{"compound": "plutonium diantimonide (PuSb2)", "space_group": "Cmce, orthorhombic", "system": "(110) facet, 8.6 Å film", "method": "rVV10", "density of states N(E) averaged over approximately EF ± 0.4 eV [states/eV per atom]": 1.958, "spin polarisation of the electronic states near the Fermi level [%]": 83.19, "maximum local spin moment [μ_B]": 5.046}
{"compound": "Mg9Si5", "space_group": "P63/m", "system": "Ga substituting for Si (site 2 of 3), 1 in 10", "method": "hybrid DFT (HSE06)", "density of states N(E) averaged over approximately EF ± 0.4 eV [states/eV per atom]": 0.177}
{"compound": "gadolinium tritelluride (GdTe3)", "space_group": "Cmcm, orthorhombic", "method": "rVV10", "formation energy per atom [eV per atom]": -0.9, "lab value": "formation enthalpy = -385.9 kJ/mol, or -0.9999 eV/atom (298 K, EMF of concentration cells against a GdTe electrode)"}
{"compound": "Ti4IrRh", "space_group": "P4/mmm, tetragonal", "system": "(101) facet, 11.6 Å film", "method": "DFT (PBEsol)", "vacuum work function [eV]": 3.4}